DFT results

Task: estimate the DFT (r2SCAN) result for KTlTe3 (space group Imm2).
Answer: electronic contribution to the dielectric constant 14.33

Task: estimate the DFT (r2SCAN) result for CuInMoO₅ (space group C2).
Answer: ΔH_f -1.56 eV per atom

Q: What does hybrid DFT (HSE06) give for delafossite-type CuTaN₂?
A: The calculated band gap E_g is 1.51 eV.
In experiments on it, the band gap is 1.5 eV (delafossite, powder, diffuse reflectance).

Q: What does r2SCAN, of the electrons alone give for Tl₂TeBr₆ (space group Fm3̄m)?
A: The optical anisotropy Δn is 0.000 and the real part of the refractive index is 2.261.

Q: What does DFT (r2SCAN) give for BaInSn2 (space group P4/mmm)?
A: The density ρ is 6.60 g/cm^3, the formation energy with respect to competing phases is 192 meV atom⁻¹, the E_coh is 3.10 eV per atom and the density of states at the Fermi level is 0.66 per eV per atom.

Task: estimate the rev-vdW-DF2 result for InCl3 (space group C2/m).
Answer: density ρ 3.43 g/cm^3 and formation energy with respect to competing phases -273 meV atom⁻¹
In the lab, it shows a density of 3.46 g/cm³ (298 K).

Q: What does r2SCAN+rVV10 give for In₂P₂S₆ (space group R3)?
A: The electron density-of-states effective mass is 1.07 m_e, the m*_e along the lightest axis is 0.44 m_e, the electron effective mass in the heaviest direction is 3.11 m_e, the vertical energy gap from the conduction band edge to the next band up is 1.59 eV, the hole density-of-states effective mass is 4.10 m_e and the hole effective mass in the lightest direction is 1.36 m_e.

Q: What does DFT (r2SCAN) give for LaNi₂N₂ (space group I4̄m2)?
A: The ΔH_f is -0.45 eV per atom.

Task: estimate the HSE06+D3 result for LiPS₂ (space group C2/c).
Answer: calculated band gap E_g 2.71 eV

Task: estimate the the Wannier-Mott model (on r2SCAN's masses and permittivity) result for Hg₃AsSe₄Br (space group P6₃mc).
Answer: Wannier-Mott exciton radius 29.8 Å and exciton binding energy E_b (Wannier–Mott model) 0.028 eV

Q: What does r2SCAN+rVV10 give for MoO₃·H₂O (space group Cm)?
A: The density ρ is 3.59 g/cm^3, the formation energy with respect to competing phases is 28 meV atom⁻¹ and the E_coh is 4.78 eV per atom.
Measurements on H2MoO4 (phase not stated) find a density of 3.112 g/cm³.

Q: What does DFT (r2SCAN) give for La₄Rh₃ (space group I4̄3d)?
A: The ΔH_f is -0.74 eV per atom.

Task: estimate the r2SCAN's bands fitted to HSE06's (with spin-orbit coupling) result for PdGeS3 (space group Pmma) (temperature: 300, bands: hse06, carriers: holes, doping: 19).
Answer: HSE06 band gap of the underlying bands, including spin–orbit coupling 2.46 eV

Q: What does DFT (r2SCAN) give for K2SnF6 (space group P42/mnm)?
A: The electronic contribution to the dielectric constant is 1.83, the lowest zone-center optical phonon frequency is 19 cm-1, the highest zone-centre vibrational frequency including the LO shift is 589 cm-1 and the average frequency of the IR-active modes is 113 cm-1.

Task: estimate the r2SCAN, of the electrons alone, at long wavelengths result for LiSr2AgSb2 (space group Pmmn).
Answer: real part of the refractive index 3.190 and optical anisotropy Δn 0.213

Task: estimate the DFT (r2SCAN) result for HfMoB2 (space group Amm2).
Answer: phonon-limited resistivity at room temperature along the most conductive direction (r2SCAN) 12.23 μΩ·cm, resistivity anisotropy ρ_max/ρ_min (r2SCAN) 1.69, phonon-limited resistivity at 77 K from the Ziman formula (r2SCAN) 1.41 μΩ·cm, phonon-limited TCR at room temperature 0.448 % per K, electron transport lifetime τ_tr at room temperature (Drude model, r2SCAN) 41.3 fs and r2SCAN plasma frequency 2.70 eV

Q: What does r2SCAN, for the best-conducting or the mean polarisation give for NbFeSi (space group Pnma) (remark: above a zero of ε1 at 0.44 eV that is too damped to count)?
A: The ħω_p of the lowest plasmon (most conductive polarisation or polarisation average) is 20.78 eV.

Task: estimate the hybrid DFT (HSE06) result for Ba₂PdPtH₆ (space group I4/mmm).
Answer: calculated direct band gap 1.20 eV and density ρ 7.01 g/cm^3

Q: What does DFT (r2SCAN) give for CsAsF₆ (space group R3̄)?
A: The ΔH_f is -2.67 eV per atom.

Task: estimate the DFT (r2SCAN) result for CaAlSi (space group I4₁md).
Answer: cell volume per atom 22.0 Å³ per atom

Q: What does PBEsol with the coupling to phonons give for ScTiRhPd (space group F4̄3m)?
A: The Sommerfeld coefficient is 20.12 mJ/(mol K²).

Task: estimate the hybrid DFT (HSE06) result for Na₂MgF₄ (space group Cmmm).
Answer: calculated band gap E_g 8.87 eV

Q: What does r2SCAN+rVV10 give for B₂SeS (space group P6₃mc)?
A: The effective hole mass m_h* along the direction of largest mass is 1.58 m_e, the energy separation between the highest and second-highest valence bands at the VBM k-point is 0.99 eV, the minimum energy separation to the next conduction band for states near the CBM is 0.00 eV, the smallest separation ΔE_min to the next band for near-edge hole states is 0.89 eV and the limited electron DOS mass is 2.47 m_e.

Task: estimate the r2SCAN+D4 result for NbSeBr (space group R3m).
Answer: electron density-of-states effective mass 4.55 m_e, minimum energy separation to the next conduction band for states near the CBM 0.10 eV, m*_e along the lightest axis 3.71 m_e, electron effective mass in the heaviest direction 3.88 m_e, vertical energy gap from the conduction band edge to the next band up 0.42 eV and hole density-of-states effective mass 7.57 m_e